Computed values

At the PBE level, CrPtAs [P-62m] shows a mean atomic volume of 15.9 Å^3/atom.
According to PBE+D3(BJ), Bi4P3Cl3 [C2/m] (-2.25% (001) biaxial strain) has a mean atomic volume of 24.5 Å^3/atom.
At the r2SCAN level, CaIn2 [P6_3/mmc] shows a mean atomic volume of 27.1 Å^3/atom.
At the PBEsol level, HfTaSi2 [R-3m] (+2% uniaxial strain along [11-20]) shows a mean atomic volume of 17.6 Å^3/atom.
At the SevenNet-0 (machine-learned potential) level, BaSnNb2O6 [P4/mmm] (-1% biaxial strain in the (001) plane) shows a mean atomic volume of 13.9 Å^3/atom.
According to rigid-ion Morse (force field), SnSiO4 [Cmmm] (uniaxially strained by +1% along [001]) has a mean atomic volume of 10.1 Å^3/atom.
According to PBE, Pd4SiGe3 [Pm] has a mean atomic volume of 16.2 Å^3/atom.
According to PBE, W2MoSi6 [C222] (+1% (001) biaxial strain) has a mean atomic volume of 13.8 Å^3/atom.
At the SevenNet-l3i5 (machine-learned potential) level, NiAs-type CrTe [P6_3/mmc] (-2.4% (11-20) biaxial strain) shows a mean atomic volume of 22.7 Å^3/atom. In experiments on unstrained CrTe (P63/mmc), the volume is 21.31 Å³/atom (diffraction).
According to LDA, Sr2HfZrO6 [I4/m] has a mean atomic volume of 13.3 Å^3/atom.
According to LDA, tetragonal CsO2 (+2% (001) biaxial strain) has a mean atomic volume of 21.7 Å^3/atom. In experiments on unstrained CsO2 (I4/mmm), the volume is 24.55 Å³/atom (diffraction).
At the MACE-MPA-0 (machine-learned potential) level, TaCu [R-3m] shows a mean atomic volume of 15.3 Å^3/atom.